| Formula | Space group | Case | Theory | Remark | Result | experimental value |
|---|---|---|---|---|---|---|
| Mn3Ge | No. 86 | - | r2SCAN | - | formation energy -0.12 eV per atom | - |
| V13O33 | Cm | - | r2SCAN+U | - | calculated band gap 1.10 eV | - |
| K2O2 (dipotassium peroxide) | No. 189 | - | r2SCAN | - | volume 17.9 Å³ per atom | K2O2 (Cmce): volume 19.10 Å³/atom (diffraction) |
| Nd4O5Te | No. 164 | - | HSE06 | without spin-orbit coupling | complexity factor of the electrons in HSE06 2; electron mass in HSE06, in the lightest direction 0.56 mₑ; electron mass in HSE06, in the heaviest direction 0.95 mₑ; least vertical distance from the electrons' band to the next, near its edge, in HSE06 0.35 eV; assured complexity factor of the electrons in HSE06 2; assured density-of-states mass of the electrons in HSE06 1.03 mₑ | - |
| SrLaMgSbO6 | Pc | - | HSE06 | - | calculated least direct gap 5.58 eV; calculated band gap with spin-orbit coupling 5.45 eV | - |
| ZrCu2Si2 (103) | No. 139 | - | r2SCAN | - | work function 4.43 eV | - |
| Zn4BeS5 | No. 119 | - | r2SCAN | - | shear modulus 40 GPa; Young's modulus 103 GPa | - |
| MnSnO4 | No. 14 | - | r2SCAN+rVV10 | - | formation energy -1.97 eV per atom | - |
| Ti3VGa4 | Pmma | - | r2SCAN | - | density 6.49 g/cm³; energy above competing phases 3 meV/atom; cohesive energy 4.23 eV/atom; states at Fermi level 0.49 per eV per atom | - |
| La5NSe4 | No. 87 | - | r2SCAN | - | density 6.43 g/cm³; energy above competing phases 63 meV/atom; cohesive energy 5.50 eV/atom; states at Fermi level 0.51 per eV per atom | - |
| ZnBeS2 | No. 92 | - | r2SCAN+rVV10 | - | volume 17.4 Å³ per atom | - |
| Hf5N6 | No. 12 | - | r2SCAN | - | calculated band gap 0.00 eV | - |
| NiRh2 | No. 71 | - | r2SCAN | - | density 11.40 g/cm³; energy above competing phases 42 meV/atom; cohesive energy 5.14 eV/atom; states at Fermi level 1.39 per eV per atom | - |
| LaI2Cl | No. 63 | compare: mixture | PBEsol against the same mixture | - | energy in PBEsol above the mixture of its competing phases 10 meV per atom | - |
| NiRh3 (111) | No. 221 | - | RPBE | - | adsorption energy of N by RPBE -0.23 eV; adsorption energy of O by RPBE 0.42 eV; adsorption energy of N less that of O by RPBE -0.65 eV | - |
| VMoO5 (vanadyl molybdate) | No. 85 | (001) surface | r2SCAN+U+rVV10 | - | adsorption energy of H2O on a metal or metalloid ion -0.71 eV; adsorption energy of H2O on a metal or metalloid ion less that of NH3 0.09 eV; adsorption energy of NH3 on a metal or metalloid ion -0.79 eV | - |